Simulation summary

Calculations on TaMoO4 [I4_1md] (double counting: following, bands: r2scan, kelvin: 600, wavelength: 633) with r2SCAN+DMFT at 600 K with no U on the anions, paramagnetic, at long wavelengths yield a long-wave refractive index by DMFT of 2.61. Calculations on ZnSnO2 [P4_2/m] with r2SCAN+rVV10 yield a volume of 15 Å³/atom. With r2SCAN, we obtain for CoGaSn [F-43m] a calculated band gap of 0.0 eV. With r2SCAN, we obtain for Chevrel-phase Mo3S4 a net magnetic moment of 0.0 μB/atom. Calculations on Sc3AlF [Pm-3m] with a learned potential, on a structure that the potential relaxed and DFT didn't yield a volume by a learned potential, on a structure that it relaxed and DFT didn't of 17.48 Å³ per atom, a formation energy by a learned potential, on a structure that it relaxed and DFT didn't of -1.024 eV per atom and an energy above rivals by a learned potential, on a structure that it relaxed and DFT didn't of 336 meV per atom. Calculations on Al2Te3 [Imm2] with r2SCAN+rVV10 with independent particles and HSE06's gap yield a spread of the onset of absorption between polarisations of 1.01 eV, an electronic permittivity by independent particles of 7.19, a limiting solar efficiency of a film 500 nm thick of 13.7 % and an absorption coefficient at 589 nm of 0.66 per μm. Calculations on a CsSmW2O8(110) slab [C2/c] with r2SCAN+rVV10 (remark: 4f levels left out) yield an ionization energy of 6.6 eV. Calculations on Ba2O [P4/nmm] with Meep, on r2SCAN yield a wire-grid extinction ratio at 365 nm of 0.7 dB and a wire-grid transmittance at 365 nm of 43 %. With r2SCAN, we obtain for LiCa2Ge6 [Amm2] a width of the hyperbolic range of photon energy of 0.92 eV, a chroma C* of 6, a lightness L* of 84, a redness a* of 0.00, a yellowness b* of 6 and a least plasma energy over polarisations of 1.45 eV. With r2SCAN, we obtain for Cs11BaYZr5As12 [P1] a static dielectric constant of 13. Measurements on LiBr (Fm-3m) find a band gap of 7.6 eV. Calculations on wurtzite lithium bromide [P6_3mc] with DD-r2SCANH with spin-orbit coupling yield a calculated band gap of 7.8 eV. Calculations on Sr2VMoO6 [P4/mmm] with r2SCAN yield a density of 5.77 g/cm³, an energy above competing phases of 30 meV/atom, a cohesive energy of 5.93 eV/atom and a states at Fermi level of 0.27 per eV per atom. Calculations on Nb8InSb [P4/mmm] with r2SCAN yield a shear modulus of 44 GPa and a Young's modulus of 121 GPa. Calculations on Ni5Be4Si4 [P-43m] with r2SCAN yield a shear modulus of 59 GPa and a Young's modulus of 159 GPa. Calculations on a Mg2AuGa8(313) slab [P4/mmm] with r2SCAN yield a surface energy of 0.6 J/m2. With r2SCAN, we obtain for zirconium dodecaboride [Fm-3m] a shear modulus of 218 GPa and a Young's modulus of 502 GPa.